Crystal  Symmetry  System  Method  Remark  Result  expt.
Au  #225  -  SCAN  -  mean atomic volume 17.1 A^3/atom  volume = 16.96 Å³/atom (diffraction)
Al2NiY  #63  -  MS2  -  formation energy -0.63 eV/atom  -
B20 OsSi  -  -  r²SCAN+rVV10  -  formation energy -0.37 eV/atom  formation enthalpy = -65.2 kJ/mol (298 K)
ThO2  Fm-3m  -  vdW-DF3-opt2  -  a 5.594 angstrom  a = 5.6 Å
filled skutterudite CaFe4Sb12  -  -  r2SCAN meta-GGA  -  mean atomic volume 22.9 A^3/atom  -
Sr2PbO4-type Cd2O4Sn  -  -  PBE0  -  formation energy -1.36 eV/atom  -
galena (PbS)  #225  -  DFT (PBEsol)  -  formation energy -0.55 eV/atom  formation enthalpy = -100.4 kJ/mol (298 K)
KTA (AsKO5Ti)  -  -  BLYP  -  high-frequency dielectric constant 3.68  -
anti-La2O3-type Mg3Sb2  -  -  r²SCAN+rVV10  -  E_coh 2.69 eV/atom  -
chalcopyrite AgGaSe2  I-42d  -  rVV10  -  elastic constant C33 59.2 GPa; elastic constant C44 17.4 GPa; elastic constant C66 23.5 GPa  C33 = 70.7 GPa (inelastic neutron scattering), C44 = 21.2 GPa (inelastic neutron scattering), C66 = 24.7 GPa (inelastic neutron scattering)
Be2O4Si  #148  -  vdW-DF2  -  formation energy -3.05 eV/atom  formation enthalpy = -2145.6 kJ/mol (298 K)
HfPtSn  #216  -  MS2  -  formation energy -0.96 eV/atom  -
rock-salt TiN  Fm-3m  -  r²SCAN+D3  -  shear modulus (isotropic average) 209 GPa; polycrystalline Young's modulus E 511 GPa; Poisson's ratio of a randomly oriented polycrystal 0.222; elastic constant C11 651 GPa; elastic constant C12 134 GPa; elastic constant C13 134 GPa  shear modulus = 210 GPa (polycrystal, 298 K), Young's modulus = 440 GPa, Poisson's ratio = 0.25, C11 = 625 GPa (cubic), C12 = 171 GPa (cubic)
monoclinic GaTe  #12  -  r²SCAN+D3  -  a 17.629 angstrom; unit-cell edge length b 4.083 angstrom; lattice parameter c 10.552 angstrom; interaxial angle β 105.40 deg  a = 17.404, b = 4.077, c = 10.456 Å (on the paper's own axes)
Cr2O4Si  #70  -  rev-vdW-DF2  -  mean atomic volume 10.9 A^3/atom  volume = 10.89 Å³/atom (diffraction)
cubic Br6Cs2Sn  -  r2SCAN+rVV10 optimized structure  G0W0@PBE  -  theoretical bandgap energy 3.31 eV  -
orthorhombic GeS  #62  -  r²SCAN+D4  -  total (electronic + ionic) dielectric constant 17.2  static permittivity = 25.1 (along c)
C14 Laves phase Cr2Ti  -  -  optB86b-vdW  -  bulk modulus B0 208 GPa  bulk modulus = 159 GPa (C14)
orthorhombic CuLiO4V  -  -  r²SCAN+U  -  mean atomic volume 10.2 A^3/atom  volume = 10.29 Å³/atom (diffraction)
cubic Laves phase Al2Y  -  -  BEEF-vdW, with its ensemble's spread  -  formation energy -0.55 eV/atom  formation enthalpy = -151 kJ/mol (298 K)
cubic Laves phase GdIr2  -  -  r²SCANh  -  a 7.552 angstrom  a = 7.55 Å (C15 Cu2Mg type)
Nb2O15Pb2Se4  #15  -  PBE0  -  a 26.660 angstrom; unit-cell edge length b 7.133 angstrom; lattice parameter c 7.747 angstrom; interaxial angle β 94.52 deg  -
CeS  #225  -  SCAN  -  formation energy -2.31 eV/atom  formation enthalpy = -459.4 kJ/mol, or -2.381 eV/atom (298 K)
Heusler Mn2VGa  Fm-3m  -  r²SCAN0  -  spin moment per Mn atom 4.09 μB; spin moment per V atom 2.58 μB  ordered moment = 1.28 μB (for Mn, with roughly 8% anti-site disorder, at 6 K, by neutron diffraction), ordered moment = 0.7 μB (for V, with roughly 8% anti-site disorder, at 6 K, by neutron diffraction)
hexagonal InSc3  -  -  BEEF-vdW  -  longitudinal sound speed 5.07 km/s; transverse acoustic velocity 2.98 km/s; θ_Debye 344 K  Debye temperature = 343 K (from elastic constants, sound velocity)
TiAu2  I4/mmm  -  optB86b-vdW  in its own antiferromagnetic order  net spin moment 0.00 Bohr magnetons per atom  -
monoclinic As2Zn  -  -  r²SCAN0  -  theoretical min. direct gap 1.68 eV  band gap = 0.92 eV
pyrochlore La2O7Zr2  -  -  PBE+D3  -  bulk modulus B0 163 GPa  bulk modulus = 168 GPa (powder, synchrotron XRD in a diamond anvil cell)
Al3Pt2  #164  -  r²SCAN+rVV10  -  E_coh 5.75 eV/atom  -
alpha-Bi2Te3  -  -  r2SCAN meta-GGA  -  formation energy -0.27 eV/atom  formation enthalpy = -77.4 kJ/mol (298 K)
O8Te3Zr  #206  -  HSEsol  -  a 11.257 angstrom  a = 11.308 Å (293 K, diffraction)
B9BaLiO15  #167  -  r2SCAN meta-GGA  -  E_coh 6.59 eV/atom  -